The (010) surface of CaPtGa2 (Cmcm) (15.1 Å film) was studied in DFT (r2SCAN), where its calculated VBM–CBM gap equals 0.00 eV.

Within GW (G0W0 from r2SCAN), a 2D sheet of Hf2Zr3S7Se3 (Cm) (number of layers: 1) is found to have a calculated VBM–CBM gap of 2.26 eV.

Within HSE03, Cd5Se4Te (I-4) is found to have a calculated VBM–CBM gap of 1.27 eV. As measured, CdSe0.8Te0.2 (alloy, P63mc) has a band gap of 1.56 eV (film, optical absorption).

Within hybrid DFT (HSE06), Y5Bi4S (001) (I4/m) (6.1 Å thick) is found to have a calculated VBM–CBM gap of 0.00 eV.